DFT results

Compound  Symmetry  Case  Theory  Remark  Atomic volume [Å3/atom]  measured
AuPbSb  F-43m  -  AM05  -  27  -
ordered Cs0.5Rb0.5Br2  C2/m  -  r2SCAN  -  44  -
HfNb2VC4 (hafnium niobium vanadium carbide)  I4/mmm  -  r2SCAN  -  11  -
Zn2AlBiO6 (zinc aluminum bismuth oxide)  R3  -  MACE-MPA-0 (machine-learned potential)  -  11  -
wurtzite GaP  P63mc  +0.75% biaxial strain in the (10-10) plane  PET-OMat-S (machine-learned potential)  -  21  unstrained GaP (F-43m): volume 20.24 Å³/atom (diffraction)
BaLaTe2  R-3m  +1% biaxial strain in the (0001) plane  SOGGA  -  36  -
AuLi  Pmma  -  PBEsol+D3(BJ)  doubtful  14  -
V-Ni compound V5Ni  P2/m  biaxially strained by +1% in the (001) plane  PET-OMat-S (machine-learned potential)  -  13  -
OS7Sn4  P1  -  MACE-MPA-0 (machine-learned potential)  -  29  -
In6P4SbAs  Cm  +3% biaxial strain in the (010) plane  r2SCAN  -  29  -
β-BW  -  -2.4% strain applied along the [010] axis  PBEsol  -  10  unstrained BW (I41/amd): volume 10.27 Å³/atom (diffraction)
Nb-Mo compound Nb5Mo  Cmmm  -3.6% strain applied along the [010] axis  r2SCAN  -  18  -
Cu3Ni  Fm-3m  -  PBEsol  -  11  -
Bi2ScInO  P4/mmm  -  r2SCAN  -  24  -
V-Pt compound VPt  P4/mmm  biaxially strained by +1% in the (001) plane  r²SCAN-L  -  14  unstrained VPt (P4/mmm): volume 14.08 Å³/atom (diffraction)
Pb3SnSeTe3  P4/mmm  +1% biaxial strain in the (001) plane  SCAN  -  33  -
Al2BP3  P3m1  +3% strain applied along the [0001] axis  PBEsol  -  18  -
Ir-Ni-Cu-Al compound IrNiCuAl  F-43m  -  r2SCAN  -  12  -
Ru-Ir compound RuIr3  Pmmm  -  r2SCAN  -  14  -
chalcopyrite Ga0.5Al0.5N  -  -  PBEsol  -  11  -
2H-MoTe2  -  biaxially strained by -1% in the (0001) plane  BEEF-vdW  -  26  unstrained MoTe2 (P63/mmc): volume 24.96 Å³/atom (diffraction)
AsMg2N3  Cmc21  -  PET-OMAD-S (machine-learned potential)  -  12  -
CaCu2GeSe4  I-42m  -  B3PW91  -  25  -
SrMgS2O8  R-3  -  r²SCAN+D4  -  12  -
B3GaN4  P3m1  -  r2SCAN  -  7  -
Cu2GeSe2Te  Imm2  -  r2SCAN  -  23  -
At2Cs2KNaO  Immm  -  r²SCAN+rVV10  -  38  -
AuHS  P-1  -  HSE06+D3(BJ)  -  18  -
Hf-Ir compound HfIr  Pmma  -  r²SCAN+SOC  -  17  -
NbSe4Te  C2/c  -  HSE06+D3(BJ)  -  23  -
B2 AlRu  -  -  CHGNet 0.3.0 (machine-learned potential)  -  13  volume 13.39 Å³/atom (diffraction)
IKO6Sr2  R-3  biaxially strained by -0.75% in the (11-20) plane  SevenNet-l3i5 (machine-learned potential)  -  16  -